Computed values

PBEsol predicts that MgLaSn (I4/mmm) has an out-of-plane (c-axis) ρλ product of 32.79 10⁻¹⁶ Ω m², a Poisson's ratio (Voigt–Reuss–Hill average) of 0.244, an isotropic aggregate VP of 4.226 km s⁻¹, a polycrystalline transverse sound velocity of 2.460 km s⁻¹ and a Debye temperature (elastic) of 267.9 K.

BEEF-vdW gives HgTi₂Br₄ (C2/m, monoclinic) a bulk modulus B0 of 11 GPa.

r²SCAN gives Cu₃Co₃La₃Ca₂Li (C2, monoclinic) a mean density of states in a window of roughly ±0.4 eV centred on EF of 0.668 states/eV per atom, a highest Γ-point phonon frequency of the simulation cell of 304.2 1/cm and a ΔH_mix relative to CaLaCoCu (Amm2) and LiLaCoCu (Amm2) of 9.528 meV atom⁻¹.

PET-MAD-S 1.6 (machine-learned potential) gives Sc2InAl2N5 (R-3m) (-3.6% biaxial strain in the (0001) plane) an isotropic average of the lattice thermal conductivity tensor at room temperature of 21.90 W/(m K), a phonon thermal conductivity perpendicular to the c-axis at room temperature of 25.17 W/(m K), a c-axis phonon thermal conductivity κph at room temperature of 15.36 W/(m K) and an average lattice thermal conductivity of the isotopically pure crystal at room temperature of 21.92 W/(m K).

PET-OMAD-S (machine-learned potential) gives GaSr₃O (Pm3̄m, cubic) a lowest q = 0 optical phonon frequency ν_opt (minus sign if imaginary) of 72.82 1/cm.

PBEsol predicts that CaLa₂CSn (P4/mmm, tetragonal) has a mean density of states in a window of roughly ±0.4 eV centred on EF of 0.353 states/eV per atom.

PET-OMat-S (machine-learned potential) predicts that SnCaPb₂Te₄ (P2/m, monoclinic) has a mean atomic volume of 34 Å³ per atom.

PBEsol predicts that Ru₂LaAs₂ (I4/mmm, tetragonal) has a mean density of states in a window of roughly ±0.2 eV centred on EF of 0.510 states/eV per atom, a Hill-averaged shear modulus GH of 62.27 GPa, a Young's modulus (Voigt–Reuss–Hill average) of 158.5 GPa, a C11 of 251.3 GPa, a C12 of 116.6 GPa and a C13 of 86.26 GPa.

v2-sregTM gives zinc germanium diarsenide (P4̄m2, tetragonal) a mean density of states in a window of roughly ±0.2 eV centred on EF of 0.040 states/eV per atom.

HSE06 gives Al₄InP₄As (R3m, rhombohedral) (remark: without LO-TO splitting) a highest-frequency Γ mode without LO–TO splitting of 476 1/cm.

PBEsol predicts that Ca₄RbKCs₂Sb₄ (I4mm, tetragonal) (-0.5% uniaxial strain along [100]) has a lowest q = 0 optical phonon frequency ν_opt (minus sign if imaginary) of 37.11 1/cm, a relative permittivity εr (electronic contribution, averaged over directions) of 6.334 and a direction-averaged n(0) of 2.517.

r²SCAN+SOC predicts that Na₂K₃RbP₂ (P3m1, trigonal) has a formation energy of -0.4 eV per atom.

r²SCAN gives IrAlLi₂O₄ (P2/m, monoclinic) (+2% biaxial strain in the (100) plane, other dimensions held) an avg. NN distance rNN of 2.010 Å, a min. O–1NN distance of 1.894 Å and a longest center-to-vertex distance in the O coordination polyhedron of 2.335 Å.

In experiments on LiIO3 (P63), a = 5.48, c = 5.17 Å (E2_3) and the density is 4.49 g/cm³. r²SCAN predicts that LiIO3 (P63) has an a-axis lattice constant of 5.476 Å, a c lattice constant of 5.143 Å, a crystal density of 4.521 g/cm3 and an avg. NN distance rNN of 1.864 Å.

In experiments on GeF4 (I-43m) at ambient pressure, the volume is 16.50 Å³/atom (diffraction). rVV10 gives tetrafluorogermane (I4̄3m, cubic) (at 2 GPa) a mean atomic volume of 14 Å³ per atom.

PBEsol gives K2PbSe2O8 (R-3m) (-2.4% biaxial strain in the (11-20) plane, other dimensions held) a relative permittivity εr (electronic contribution, averaged over directions) of 3.405 and a direction-averaged n(0) of 1.845.

HSE06 predicts that nickel monosilicide (Pmmn, orthorhombic) has a mean density of states in a window of roughly ±0.2 eV centred on EF of 0.193 states/eV per atom and a Fermi velocity averaged over the Fermi surface of 8.044 10⁵ m/s.

PET-OMAD-S (machine-learned potential) gives Cd₃Mg₂Se₅ (R3m, rhombohedral) a mean atomic volume of 27 Å³ per atom.

HSEsol predicts that Pt₃Ir₆ZrHf₂ (C2/m, monoclinic) (-1.5% biaxial strain in the (001) plane) has a mean atomic volume of 15 Å³ per atom.

PBEsol predicts that Zn3MoO6 (R3) has a lowest q = 0 optical phonon frequency ν_opt (minus sign if imaginary) of 64.52 1/cm, a relative permittivity εr (electronic contribution, averaged over directions) of 6.310, a direction-averaged n(0) of 2.512 and a birefringence (ne − no) of -0.101.

PBEsol predicts that Ru₂Mo₂CN (Imm2, orthorhombic) has a mean atomic volume of 12 Å³ per atom.

DD-RSH-CAM gives ZnK₄Sb₂ (R3̄m, rhombohedral) (+2% biaxial strain in the (10-10) plane, other dimensions held) a calculated band-gap energy of 1.9 eV.

In experiments on ZnMgO2 (alloy, P63mc), the band gap is 4.5 eV (film). HSE06@PBE predicts that ZnMgO₂ (P6̄m2, hexagonal) (at 1.5 GPa) has a calculated band-gap energy of 3.0 eV.

HSE06+D3 predicts that BCl (P4₂/nmc, tetragonal) has a lowest q = 0 optical phonon frequency ν_opt (minus sign if imaginary) of 34.81 1/cm.

r²SCAN predicts that AlIr₂Ca₂Si (P4mm, tetragonal) has a crystal density of 6.932 g/cm3, an avg. NN distance rNN of 2.646 Å, an a-axis lattice constant of 4.214 Å, a c lattice constant of 7.011 Å and an average distance from the Al site to its 4 nearest neighbors of 2.491 Å.

PBEsol gives GaIn3As4 (P-3m1) a crystal density of 6.787 g/cm3, an avg. NN distance rNN of 2.774 Å, an a-axis lattice constant of 3.881 Å, a c lattice constant of 13.39 Å and an average distance from the In site to its 6 nearest neighbors of 2.834 Å.

r²SCAN predicts that KRb₂CsI₄ (Cmmm, orthorhombic) has a mean atomic volume of 51 Å³ per atom.

MACE-MPA-0+D3(BJ) (machine-learned potential) predicts that Mg2AsPS6 (R3) has a mean atomic volume of 21 Å³ per atom.

When unstrained AgAlS2 (chalcopyrite, I-42d) is measured, the band gap is 3.13 eV. DD-RSH-CAM predicts that AgAlS2 (R-3m) (+1% biaxial strain in the (0001) plane) has a calculated direct band gap of 3.432 eV.

PBEsol gives Au2InSn7 (P1) (remark: doubtful) a ΔH_mix relative to AuSn₄ (Ccce) and AuIn₄ (Ccce) of -4.809 meV atom⁻¹.

PBEsol predicts that SnPbS₃ (C2/m, monoclinic) (remark: doubtful: the gap is so narrow that the bands may be inverted) has a me* of 0.28 m0.

HSE06 gives Pt₂B (Pnnm, orthorhombic) a polycrystalline transverse sound velocity of 1.959 km s⁻¹ and a Debye temperature (elastic) of 280.2 K.